Q: What does PBE+D3(BJ) give for SnPtS4 (P2/m, #10) (-2% equibiaxial strain in (001))?
A: The harmonic average of the effective mass of holes over crystal directions is 0.428 m_e, the strain energy per atom is 5.810 meV/atom and the mean in-plane stress (negative in compression) is -2.298 GPa.

Q: What does GGA-PBEsol give for CsKMgSe2 (P-4m2)?
A: The cell parameter a is 4.844 Å, the unit-cell parameter c is 7.143 Å, the mass density is 3.510 g/cc and the mean nearest-neighbour (NN) spacing is 2.978 Å.

Task: estimate the MACE-MPA-0 (machine-learned potential) result for Y2ScAlO6 (P-6m2).
Answer: mean atomic volume 13.0 Å³/atom

Task: estimate the GGA-PBEsol result for Ir2Pb2O7 pyrochlore (-1% equibiaxial strain in (111)).
Answer: mean atomic volume 12.1 Å³/atom

Task: estimate the HSE06@PBE result for SnSSe (P3m1, #156).
Answer: calculated E_g^dir 1.381 eV

Q: What does LAK give for Hf2TiNbN4 (Pmmm, #47) (remark: doubtful: it includes the strain energy of another functional's geometry)?
A: The formation energy per atom is -1.61 eV atom⁻¹.

Task: estimate the GGA-PBEsol result for PbWS4 (I4_1/a, #88).
Answer: mean atomic volume 24.5 Å³/atom

Task: estimate the PET-OMat-S (machine-learned potential) result for Ta2NbN3 (P-6).
Answer: mean atomic volume 11.6 Å³/atom

Q: What does MACE-MPA-0 (machine-learned potential) give for ordered Zn0.25Hg0.75Te (Cm, #8)?
A: The mean atomic volume is 35.1 Å³/atom.

As measured, SrCl2 (Fm-3m) has a volume of 28.23 Å³/atom (diffraction).
Q: What does GGA-PBEsol give for cubic SrCl2?
A: The mean atomic volume is 27.6 Å³/atom.

Q: What does DFT-LDA give for Zr2Nb3N5 (P-6m2, #187) (same cell size and shape as Ti2Nb3N5)?
A: The mean nearest-neighbour (NN) spacing is 2.152 Å and the average distance from the Zr site to its 6 nearest neighbors is 2.203 Å.

In the lab, unstrained Li2TiTeO6 (Pnn2) shows a band gap of 3.67 eV.
Q: What does HSE give for Li2TiTeO6 (R3, #146) (same cell size and shape as Li2ZrTeO6)?
A: The calculated E_g^dir is 3.873 eV.

Q: What does r²SCAN give for NbW3Mo2 (Amm2, #38) (+2.25% [010] uniaxial strain, lateral dimensions fixed) (remark: doubtful: the k-mesh, or the interpolation on it, may be too coarse)?
A: The electronic density of states near the Fermi level (within about 0.2 eV) is 0.415 states/eV per atom.

Task: estimate the MACE-MPA-0 (machine-learned potential) result for Pb2ZrSnO6 (R3m, #160).
Answer: mean atomic volume 14.8 Å³/atom

Task: estimate the GGA-PBEsol result for AgLaNb2O7 (I-4m2, #119) (at 5 GPa).
Answer: relative volume change -4.291 %

Task: estimate the GGA-PBE result for PdPt (P4/mmm, #123) (same cell size and shape as NiPt).
Answer: calculated bandgap energy 0.00 eV